When Li₅AgCl₆ (C2/m) ((010)-plane biaxial strain: -1%) is calculated with PET-OMAD-S+D3(BJ) (machine-learned potential), the volume is 16.0 Å3/atom.

When hcp zinc metal (P6₃/mmc) is calculated with PET-OMat-S (machine-learned potential), the volume is 15.1 Å3/atom. Experimentally, it has a volume of 15.21 Å³/atom (diffraction).

When Ca₂PH (P6̄m2) (at 6 GPa) is calculated with AM05, the volume is 23.2 Å3/atom.

We ran SevenNet-l3i5+D3(BJ) (machine-learned potential) on ordered AlP₀.₅As₀.₅ (P4̄m2) and found that its volume is 21.4 Å3/atom.

We ran PBEsol on Zr₃Sn₃N₈ (R3̄m) and found that its volume is 13.4 Å3/atom.

When calcite-type indium orthoborate is calculated with PBEsol, the volume is 10.5 Å3/atom. In the lab, it shows a volume of 10.36 Å³/atom (296 K, diffraction).

We ran Stillinger-Weber (force field) on wurtzite ZnS (P63mc) (started as wurtzite) and found that its volume is 19.8 Å3/atom. Experimentally, it has a volume of 19.81 Å³/atom (diffraction).

When PtNi3Si4 (Pm) is calculated with CHGNet 0.3.0 (machine-learned potential), the volume is 13.0 Å3/atom.